Formula; Symmetry; System; lab value; Theory; Volume [Å³ per atom]
NaPF6; Fm-3m; -; volume 13.79 Å³/atom (diffraction); GGA-PBEsol; 15
NaCl-type HfC; -; +1% biaxial strain in the (110) plane; -; PET-MAD-S 1.6 (machine-learned potential); 13
Zn₃Sn₂SSe₄; Cm, no. 8; -; -; MACE-MPA-0 (machine-learned potential); 24
Sc₄GaN₅; I4/m, no. 87; -; -; PET-MAD-S 1.6 (machine-learned potential); 11
ZnO; P4/mmm, no. 123; -2.4% biaxial strain in the (001) plane; unstrained ZnO (P63mc): volume 11.90 Å³/atom (298 K, diffraction); LDA; 13
In₂GaAs₃; Cmcm, no. 63; at 4 GPa; -; GGA-PBEsol; 23
CuCdZn2O4; Pm; -; -; GGA-PBEsol; 13
B2 RhZr; -; -; volume 17.24 Å³/atom (diffraction); GGA-PBE; 18